DFT results

In the lab, GaSb (F-43m) shows a band gap of 0.8 eV (80 K, optical absorption edge). rev-vdW-DF2 predicts that NaCl-type GaSb has a calculated band gap of 0.00 eV.
PBE0@PBE predicts that Ge4S3Se5 (C2) (-2% biaxial strain in the (001) plane) has a calculated band gap of 3.38 eV.
As measured, Co (A1, Fm-3m) at ambient pressure has a band gap of 0 eV (metallic, no gap). r²SCAN gives fcc Co (at a pressure of 5 GPa) a calculated band gap of 0.00 eV.
RPBE+D3(BJ) predicts that ordered GaSe₀.₂₅S₀.₇₅ (P3m1, #156) ((0001) biaxial strain, ε_∥ = -2.4%, ε_⊥ = 0) has a calculated band gap of 1.61 eV.
HSE06@PBE predicts that ordered Ga₀.₇₅Al₀.₂₅P₀.₅As₀.₅ (Pm, #6) ((001) in-plane biaxial strain of +1.6%) has a calculated band gap of 1.67 eV.
HSE gives TiSi3O8 (C2/m) a calculated band gap of 3.49 eV.
rev-vdW-DF2 gives Na2CdF2Cl2 (P4/mmm) a calculated band gap of 2.95 eV.
GGA-PBE predicts that Sr₂Ti₂Ir₄Ga (C2/m, #12) has a calculated band gap of 0.00 eV.
GGA-PBE predicts that ZnGePAs (I212121) (+2% uniaxial strain along [010]) has a calculated band gap of 0.47 eV.
SCAN gives ordered AlAs₀.₅Sb₀.₅ (P4̄m2, #115) a calculated band gap of 1.41 eV.
LAK predicts that HfTaSe4 (P2/m) (+2.4% biaxial strain in the (100) plane, other dimensions held) has a calculated band gap of 0.00 eV.
GGA-PBEsol gives B₃Al₃N₅P (P3m1, #156) a calculated band gap of 0.00 eV.
GGA-PBE predicts that W₅Mo₂ (Fmmm, #69) ((001) in-plane biaxial strain of +1.5%) has a calculated band gap of 0.00 eV.
In the lab, Ag2HgI4 (I-4) shows a band gap of 2.45 eV (nanostructure, diffuse reflectance). HSE06@PBE predicts that Ag2HgI4 (I-4) (-1.2% biaxial strain in the (001) plane) has a calculated band gap of 2.16 eV.
HSE predicts that YGe₂SbSe₅ (P3m1, #156) has a calculated band gap of 1.02 eV.
GGA-PBE gives AuAg (Pmmn, #59) a calculated band gap of 0.00 eV.
r2SCAN+D3(BJ)-ATM predicts that TlGaSSe (P3m1, #156) has a calculated band gap of 0.24 eV.
r²SCAN gives ZrHfSiO₆ (P2, #3) (at a pressure of 0.5 GPa) a calculated band gap of 5.19 eV.
GW (G₀W₀@PBE) predicts that ScAlP₂ (P3m1, #156) has a calculated band gap of 2.57 eV.
Experiment gives SrSnO3 (Pnma) a band gap of 4.0 eV (approximate value). HSE predicts that cubic SrSnO3 (Pm-3m) has a calculated band gap of 2.78 eV.
HSE06@PBE predicts that Ba2HfZrO6 (Fm-3m) has a calculated band gap of 5.20 eV.
LDA predicts that TaHfW₂N₄ (Pmm2, #25) (44% unlike-species pairs, Pmm2 ordering) has a calculated band gap of 0.00 eV.
PBE0 gives BiSb3S2Te4 (Cm) a calculated band gap of 0.76 eV.
GGA-PBEsol gives 4H-Ge (P6₃/mmc, #194) ((0001) in-plane biaxial strain of +1.2%) a calculated band gap of 0.00 eV.
HSE06@PBE predicts that LaYO3 (P3m1) (at 10 GPa) has a calculated band gap of 5.87 eV.
r²SCAN predicts that HfVO₄ (P4/mmm, #123) has a calculated band gap of 0.00 eV.
GGA-PBE gives ScVAs₂ (R3̄m, #166) ((0001) biaxial strain, ε_∥ = +1.6%, ε_⊥ = 0) a calculated band gap of 0.00 eV.
PBE0@PBE predicts that TlAlSe₂ (I4/mcm, #140) has a calculated band gap of 1.44 eV.
As measured, Ba0.5Sr0.5TiO3 (alloy, Pm-3m) has an optical gap of 3.2 eV (film, spin-coated at 8000 rpm on Si(100), annealed 850 C, reflectance Tauc plot). r2SCANh predicts that ordered Ba₀.₅Sr₀.₅TiO₃ (P4/mmm, #123) (remark: doubtful: the cells may differ in a second way, such as a distortion that only some of them made, so their differences needn't come from the stated change) has a calculated band gap of 2.97 eV.
r²SCAN gives MnCl₂ (C2/m, #12) a calculated band gap of 2.98 eV.
In the lab, AlP (F-43m) shows a band gap of 2.42 eV (zincblende, 300 K, indirect). HSE06@PBE predicts that zinc-blende AlP (F4̄3m, #216) has a calculated band gap of 2.31 eV.
GGA-PBEsol predicts that ordered CuIn₀.₅Al₀.₅Se₂ (I4̄, #82) (uniaxial [100] strain of +3%) has a calculated band gap of 0.22 eV.